Simulation summary

ordered LiAl0.5In0.5Se2 in I-4, #82; PET-OMAD-S (machine-learned potential); speed of sound (shear waves, polycrystal): 1.922 km s⁻¹; Debye temperature (elastic): 221.1 K
CdCl2 in R-3m, sheet, 2 layers; r2SCAN+D3(BJ); ⟨d_NN⟩: 2.640 Å; thickness t measured between outermost atomic centres: 8.755 Å; mean interlayer distance: 5.875 Å
Bi4Sb2Te2S7, 2D slab; DFT (PBEsol); ⟨d_NN⟩: 2.740 Å; thickness t measured between outermost atomic centres: 6.936 Å; unit-cell edge length a: 4.023 Å; lattice constant b: 21.01 Å; Te–neighbour distance averaged over the 3 closest atoms: 3.132 Å; S–neighbour distance averaged over the 3 closest atoms: 2.744 Å
Y2O3, (0001) film, about 10 Å thick, with Sc for the outermost Y; DFT (PBEsol); ⟨d_NN⟩: 2.108 Å; thickness t measured between outermost atomic centres: 7.957 Å; distance from a substituted site to the nearest host atom in the film: 1.919 Å
Tl3AsSe3 (thallium arsenic selenide) in R3m, #160, (11-20) surface, 4.9-Å-thick slab; WC; ionisation energy: 4.42 eV
InSiGeNbO8 in I-4m2, #119; SevenNet-l3i5+D3(BJ) (machine-learned potential); elastic tensor component C44: 58.60 GPa; highest zone-center phonon frequency of the computed cell: 904.6 cm⁻¹; E_mix (ref. InSi2NbO8 and InGe2NbO8, both I-4m2): 4.945 meV atom⁻¹; polycrystalline Poisson's ratio ν (Hill average): 0.338; longitudinal wave velocity of the polycrystalline aggregate: 7.492 km s⁻¹; speed of sound (shear waves, polycrystal): 3.711 km s⁻¹
CuPt-type In0.5Ga0.5P(11-20) surface, 7.9-Å-thick slab; MACE-MPA-0 (machine-learned potential); surface energy σ: 0.55 J m-2
ordered Cd0.5Hg0.5S0.5Te0.5 in P3m1, #156; DFT (LDA); lowest zone-center optical phonon frequency (negative if imaginary): 23.10 cm⁻¹
ScTaGa2As2(110) surface in F222, #22, 4.4-Å-thick slab; DFT (PBEsol); work function φ: 4.16 eV
Cu7Ni in Fm-3m, neutral Ni vacancy, 32-atom cell, Ni-rich; MACE-MPA-0 (machine-learned potential); formation energy: 1.16 eV
BiSb3Te6 in Pm, sheet, 2 layers; RPBE+D3; calculated band-gap energy: 0.48 eV; vs observed: bulk BiSb3Te6 (alloy, R-3m): band gap = 0.17 eV (FTIR absorption edge)
NiAs-type zirconium monotelluride(10-10) surface in P63/mmc, #194, 6.4-Å-thick slab; DFT (PBEsol); ⟨d_NN⟩: 2.884 Å; separation of the film's two opposite outermost atomic planes: 5.486 Å; minimum nearest-neighbour distance: 2.875 Å
ordered Sn0.5SiGe1.5N4 in Pm, #6; DFT (PBEsol); hole effective mass m_h* harmonically averaged over directions: 1.422 m₀; E_mix (ref. SnGe5N8 and SnSi5N8, both Pm): -2.726 meV atom⁻¹
ordered Co2Hf0.5Zr0.5Si2(010) surface in C2/m, #12, 7.4-Å-thick slab; DFT (r2SCAN) (remark: doubtful: it includes the strain energy of another functional's geometry); surface energy σ: 2.83 J m-2
AlB2P3 in P3m1, (11-20) surface, 8.5 Å film; DFT (PBE); ⟨d_NN⟩: 2.012 Å; separation of the film's two opposite outermost atomic planes: 7.990 Å; minimum nearest-neighbour distance: 1.914 Å
hcp palladium; PET-OMat-S (machine-learned potential); average volume per atom: 15.4 Å³/atom; vs observed: Pd (Fm-3m): volume = 14.75 Å³/atom (diffraction)